First-principles data

Crystal  Symmetry  Case  Method  Result  measured
Pb4SnTe5  R-3m  -1% biaxial strain in the (0001) plane  HSE06  computed direct band gap 0.946 eV  Pb0.8Sn0.2Te (alloy, Fm-3m): band gap = 0.21 eV (300 K, p-type, near-surface region, from extrapolation of capacitance curve, electrolyte capacitance-voltage)
AlBN2  R3m  +1% biaxial strain in the (0001) plane  DD-PBE0  computed direct band gap 5.690 eV  -
Bi2OS2  P4/nmm, No. 129  -  HSE06+D3  computed direct band gap 1.230 eV  optical gap = 0.99 eV (from a Tauc plot that assumes a direct transition, at an unstated temperature, by diffuse reflectance, on a powder)
LiBeBi  P6_3mc, No. 186  -  PBEsol+D3(BJ)  computed direct band gap 0.679 eV  -
fluorite-type BaBr2  -  -  TASK  computed direct band gap 6.949 eV  -
ScGaAl2N4  P3m1  at 6 GPa  MS2  computed direct band gap 3.412 eV  -
ZnZrO3  R3c, No. 161  -  PBEsol  computed direct band gap 3.709 eV  -
HfSiO4  I41/amd  -  TASK  computed direct band gap 7.110 eV  -
KLaSe2  R-3m  -  optB86b-vdW+U  computed direct band gap 2.574 eV  -
In7P3As4  R3m, No. 160  -  r2SCAN  computed direct band gap 0.345 eV  -
SrBaNH  R3m, No. 160  -  DSH  computed direct band gap 3.204 eV  -
ordered HfGe0.25Sn0.75  P-43m, No. 215  lattice parameters set to Pb4GeSn3 values  HSE06  computed direct band gap 0.572 eV  -
ordered SrSe0.8Te0.2  Immm, No. 71  -  GW (G₀W₀@HSE06)  computed direct band gap 3.614 eV  -
Ga4PAsSb2  Pmm2, No. 25  under uniaxial strain of +1.5% in the [010] direction, other dimensions fixed  HSE06  computed direct band gap 0.583 eV; strain energy per atom 2.179 meV/atom; uniaxial tensile stress (negative in compression) 1.827 GPa  -
K2Li4BiAs  Pmm2, No. 25  -  AM05+SOC  computed direct band gap 0.196 eV  -
In2Al3As3P2  R3m  at 3 GPa  AM05  computed direct band gap 1.678 eV  -